Simulation summary

AuB2 (P6/mmm)
functional: AM05
energy of formation: 0.66 eV/atom

Pb₂Mg₂Sn₂Te₃Se₃ (Pc), 2/2 SL
functional: DFT-PBEsol
energy of formation: -0.58 eV/atom

defect chalcopyrite HgGa2S4 (I-4)
functional: DFT-PBEsol
energy of formation: -0.58 eV/atom

VWB₄ (Pmmm), 1/1 SL
functional: hybrid DFT (HSE06)
energy of formation: -0.43 eV/atom

Cs₃Ag₂I (P4/mmm)
functional: LAK
remark: doubtful: it includes the strain energy of another functional's geometry
energy of formation: -0.68 eV/atom

Pt2Co3Cu3 (R-3m), 2 + 2 superlattice
functional: DFT-PBEsol
energy of formation: -0.06 eV/atom

Y₂MnRh₂ (Immm)
functional: PET-OMat-S (machine-learned potential)
energy of formation: -0.59 eV/atom

CuPtCo₂O₄ (P2/m), 1/1 SL
functional: WC
remark: doubtful: it includes the strain energy of another functional's geometry
energy of formation: -0.89 eV/atom

Ni3Bi (Pm-3m)
functional: RPA@PBEsol
remark: doubtful: it includes the strain energy of another functional's geometry
energy of formation: 0.14 eV/atom

rock-salt ZnTe (Fm-3m)
functional: DFT-PBEsol
energy of formation: -0.16 eV/atom
measured: ZnTe (zincblende, F-43m): formation enthalpy -119.2 kJ/mol (298 K)

Zr₂PtCo₃Si₂Ge₂ (Pm), 2/2 SL
functional: MACE-MPA-0 (machine-learned potential)
energy of formation: -0.67 eV/atom

Fe₄Pt₆CoNi (P4/mmm), 2/2 SL
functional: DFT (r2SCAN)
energy of formation: -0.27 eV/atom

scheelite-type BaMoO₄ (I4₁/a)
functional: rSCAN
remark: doubtful: it includes the strain energy of another functional's geometry
energy of formation: -2.80 eV/atom
measured: formation enthalpy -1550 kJ/mol (scheelite, tetragonal, powder, 298.15 K, solution calorimetry)

GdNiGe (P63/mmc)
functional: PET-OMat-S (machine-learned potential)
remark: doubtful: it relaxed to a cell whose proportions differ from the given one's by over 8%
energy of formation: -0.74 eV/atom

CoAgPtNiAl4 (Pmmm), 1 + 1 superlattice
functional: hybrid DFT (HSE06)
remark: doubtful: it includes the strain energy of another functional's geometry
energy of formation: -0.62 eV/atom

Sr₂Au (Fm-3m)
functional: MS-B86bl
remark: doubtful: it includes the strain energy of another functional's geometry
energy of formation: -0.46 eV/atom

Y₂Ag₂SiGe (P-3m1), 2/2 SL
functional: hybrid DFT (HSE06)
energy of formation: -0.64 eV/atom

VCrGaC (P-3m1)
functional: DFT-PBEsol
energy of formation: -0.40 eV/atom

CoSeS (Pmn2₁)
functional: DFT-PBEsol
energy of formation: -0.43 eV/atom

BaSrIn₂Sn₂H₂ (Pm), 1/1 SL
functional: DFT (r2SCAN)
energy of formation: -0.54 eV/atom

ordered chalcopyrite ZnSnP₂
functional: MACE-MPA-0 (machine-learned potential)
energy of formation: -0.21 eV/atom
measured: formation enthalpy -86.6 kJ/mol

IrIn4 (Fmmm)
functional: DFT (LDA)
remark: doubtful: it includes the strain energy of another functional's geometry
energy of formation: -0.07 eV/atom

zircon-type ScVO₄
functional: DFT (r2SCAN)
energy of formation: -3.17 eV/atom

Pd₂Pt₂SiGe (P3m1), 1/1 SL
functional: DFT-PBEsol
energy of formation: -0.60 eV/atom

Y₄PdPtAl₂ (Pmm2), 1/1 SL
functional: hybrid DFT (HSE06)
remark: doubtful: it includes the strain energy of another functional's geometry
energy of formation: -0.85 eV/atom

Hf₄Au₂AlIn (P4/nmm), 2/2 SL
functional: DFT (r2SCAN)
energy of formation: -0.40 eV/atom

Co₂Cu₃Pd₃ (Pmmn), 2/2 SL
functional: hybrid DFT (HSE06)
energy of formation: -0.19 eV/atom

Co₃Pt (Pmmn)
functional: MS-B86bl
remark: doubtful: it includes the strain energy of another functional's geometry
energy of formation: -0.12 eV/atom

Ti₄CO₂N (P4/mmm), 1/1 SL
functional: hybrid DFT (HSE06)
remark: doubtful: it includes the strain energy of another functional's geometry
energy of formation: -1.96 eV/atom

ScTi₃P₂ (I4mm)
functional: DFT (r2SCAN)
energy of formation: -1.18 eV/atom

AgPtB (P-6m2), 2/2 SL
functional: hybrid DFT (HSE06)
remark: doubtful: it includes the strain energy of another functional's geometry
energy of formation: 0.28 eV/atom

Ir2In3 (P-3m1)
functional: OFR2
remark: doubtful: it includes the strain energy of another functional's geometry
energy of formation: -0.20 eV/atom